Calculated properties

formula	symmetry	case	theory	remark	result	measured
MoSSe	#187	(0001) in-plane biaxial strain of +1.6%, no out-of-plane cell relaxation	GLLB-SC	-	calculated E_g 0.59 eV	MoSSe (P3m1): band gap 1.96 eV (film, 1 layer, 13 K, scanning tunnelling spectroscopy)
Ag5CuGe2	Pm	-	PBE+D3(BJ)	doubtful: the k-mesh, or the interpolation on it, may be too coarse	density of states within about 0.2 eV of the Fermi energy 0.260 states/eV per atom	-
PbSrTi2O6	#225	-	r2SCAN meta-GGA	-	E_form -3.03 eV/atom	-
orthorhombic CsPbBr3	-	-	PBE0@PBE	-	calculated E_g 4.38 eV	-
Ag5Cu2Al5	#156	-	rev-vdW-DF2	-	density 7.016 g/cm³; mean NN distance 2.729 Å; length of lattice vector a 2.860 Å; lattice constant c 26.77 Å; mean distance between the Al site and its first-shell neighbors 2.810 Å	-
TiTa2Al9	#69	(001) biaxial strain, ε = +1%	DFT (PBE)	-	density of states within about 0.4 eV of the Fermi energy 0.267 states/eV per atom	-
GaAl3O6	#6	(001) biaxial strain, ε = +2.4%	DFT (PBEsol)	-	E(ε) − E(0) 16.28 meV/atom; average in-plane normal stress (+ tensile, − compressive) 11.24 GPa	-
Ba2CaTi3O9	#164	-	r²SCAN+rVV10	-	mean atomic volume 12.2 Å^3/atom	-